First-principles data

TM run on GeIr2Mn [Fm-3m] finished: magnetic moment per atom = 1.25 μB/atom
r²SCAN run on AuPd4Y [F-43m] (remark: without LO-TO splitting) finished: top zone-centre optical mode = 300 cm-1
HSE06+D3 run on CS2 [Cmce], at 1 GPa finished: computed Eg (direct) = 3.864 eV, mh* (harmonic average over directions) = 1.149 m_e, median ħω of optical transitions = 5.262 eV
vdW-DF3-opt2 run on Si2Ge3C [Cm] finished: density of states N(E) averaged over approximately EF ± 0.2 eV = 0.077 states/eV per atom
DFT-LDA run on K2SSe3Ta2 [P3m1] finished: E_form = -1.10 eV per atom
DFT-LDA run on CrHg3 [I4/mmm] (remark: not the ground state) finished: density of states N(E) averaged over approximately EF ± 0.4 eV = 0.528 states/eV per atom, maximum phonon frequency at Γ (simulation cell) = 134.1 cm-1, maximum local spin moment = 3.826 μB, magnetocrystalline anisotropy energy (positive for an easy axis) = -0.055 meV/atom, E_MCA/V (easy axis positive) = -0.460 MJ/m³, orbital moment of the most magnetic element = -0.100 μB
SOGGA run on FeSbSc [P63mc], spin polarization neglected finished: volume = 17.0 Å^3/atom
N12 run on güggenite (Cu2MgO3) finished: density of states N(E) averaged over approximately EF ± 0.4 eV = 0.380 states/eV per atom
optB86b-vdW run on H4Na2Ni [I4/mmm] finished: volume = 9.7 Å^3/atom
MACE-MPA-0 (machine-learned potential) run on Bi4Lu2O9 [C2/m] finished: incompressibility = 84 GPa
MN12-SX run on W [Fd-3m], (001) biaxial strain, ε = +0.75% finished: computed bandgap = 0.00 eV [experiment: unstrained W (Im-3m): band gap 0 eV (a metal, no gap)]
GGA-PBEsol run on Fe3NiPt2 [C2/m] finished: magnetic moment per atom = 1.60 μB/atom
TM run on AgO3Ta [C2/m] finished: volume = 13.1 Å^3/atom [experiment: AgO3Ta (R3c): volume 12.10 Å³/atom (diffraction)]
HSE run on HfSe3TeV [Pm] (remark: doubtful: it includes the strain energy of another functional's geometry) finished: E_form = -1.08 eV per atom
r²SCAN run on Ba3In2O6 [I4/mmm], (001) biaxial strain, ε = -0.8% finished: n(589 nm) = 2.372, optical extinction coefficient at a wavelength of 589 nm = 0.118, n(193 nm) = 2.402, optical extinction coefficient at a wavelength of 193 nm = 0.797
GGA-PBEsol run on In2Pt5Sc [I4/mmm], (001) biaxial strain, ε = -1.5% finished: volume = 16.2 Å^3/atom